Simulation summary

AM05 gives Cs$_{2}$N$_{2}$Se (R$\bar{3}$m, no. 166) a heat of formation of -0.81 eV atom⁻¹.

DFT (PBEsol) gives the manganese nickel tin nitride MnNi$_{5}$Sn$_{2}$N$_{2}$ (I4/mmm, no. 139) a bulk modulus B$_{0}$ of 193 GPa.

DFT-LDA gives AgNCO (P21/m) (-1% biaxial strain in the (001) plane) a mean atomic volume of 13.4 Å³ per atom. In experiments on unstrained AgNCO (P21/m), the volume is 14.89 Å³/atom (diffraction).

DFT (PBEsol) gives Ta2Nb (I4/mmm) a bulk modulus B$_{0}$ of 200 GPa.

DFT (PBEsol) gives InGaS2 (P21/m) (remark: doubtful) an average high-frequency dielectric constant of 8.103 and a long-wavelength refractive index n$_{∞}$ averaged over polarisation directions of 2.847.

OFR2 gives Ta2V3Mo (R-3m) a heat of formation of -0.16 eV atom⁻¹.

SevenNet-0 (machine-learned potential) gives TiNiIrSn intermetallic (I$\bar{4}$m2, no. 119) a heat of formation of -0.53 eV atom⁻¹.

SOGGA gives the lanthanum calcium silicide LaCaSi$_{4}$ (I$\bar{4}$m2, no. 119) a mean atomic volume of 20.4 Å³ per atom.

HSE06 hybrid DFT predicts that Al$_{3}$AsPSb (Cm, no. 8) has a calculated minimum direct energy gap of 1.486 eV.

optPBE-vdW gives tetragonal BaO$_{3}$Pb a mean atomic volume of 16.5 Å³ per atom. As measured, BaO3Pb (C2/m) has a volume of 15.47 Å³/atom (diffraction).

optB88-vdW predicts that Rh$_{3}$NiAl$_{4}$ intermetallic (P4/mmm, no. 123) has a heat of formation of -0.95 eV atom⁻¹.

DFT (PBEsol) gives Mg4CuGa (I422) a heat of formation of -0.11 eV atom⁻¹.

DFT-LDA gives the scandium indium telluride Sc$_{2}$InTe (R3m, no. 160) a density of states within about 0.2 eV of the Fermi energy of 0.789 states/eV per atom.

DFT (PBEsol) predicts that the cobalt zinc gallium germanide Co$_{6}$ZnGaGe$_{4}$ (P6/mmm, no. 191) has a heat of formation of -0.25 eV atom⁻¹.

r2SCAN meta-GGA gives BiGaIn$_{5}$P$_{5}$ (Pmm2, no. 25) a density ρ of 5.243 g cm⁻³, a ⟨d$_{NN}$⟩ of 2.557 Å, a length of lattice vector a of 4.207 Å, a b lattice parameter of 4.208 Å, a lattice constant c of 18.03 Å and a ⟨d$_{NN}$⟩ (Bi site, 4-fold coordination) of 2.829 Å.

LDA (VWN)+SOC predicts that TiRh$_{2}$Li intermetallic (P4/mmm, no. 123) has a density of states within about 0.2 eV of the Fermi energy of 0.422 states/eV per atom and an average Fermi velocity of 5.527 10⁵ m/s.

DD-r2SCANH predicts that the barium zirconium fluoride BaZrF$_{6}$ (Cmme, no. 67) (+3% biaxial strain in the (001) plane) has a calculated minimum direct energy gap of 11.76 eV.

PET-MAD-S 1.6 (machine-learned potential) gives BaCdIn$_{3}$ intermetallic (I$\bar{4}$m2, no. 119) a minimum optical phonon frequency ω$_{min}$ at the Γ point (imaginary modes negative) of 31.56 cm^-1.

r2SCAN+D3(BJ)-ATM gives the sodium strontium bromide Na$_{2}$SrBr$_{4}$ (C2/m, no. 12) a static dielectric constant ε$_{0}$ of 5.6.

HSE06 hybrid DFT predicts that the yttrium scandium aluminum nitride YScAlN$_{3}$ (P3m1, no. 156) (-1.6% uniaxial strain along [1-100]) has a calculated minimum direct energy gap of 2.614 eV.

DFT (PBEsol) predicts that VPd$_{2}$Zn intermetallic (P4/mmm, no. 123) has a bulk modulus B$_{0}$ of 191 GPa.

N12 gives AuInSn intermetallic (F$\bar{4}$3m, no. 216) a heat of formation of -0.14 eV atom⁻¹.

DD-RSH-CAM gives ordered Sr$_{0.5}$Ca$_{0.5}$Mg$_{2}$PAs (Cm, no. 8) a calculated bandgap of 2.28 eV.

r2SCAN meta-GGA predicts that the cerium nickel oxide CeNiO$_{3}$ (R$\bar{3}$c, no. 167) (remark: doubtful) has a heat of formation of -2.57 eV atom⁻¹.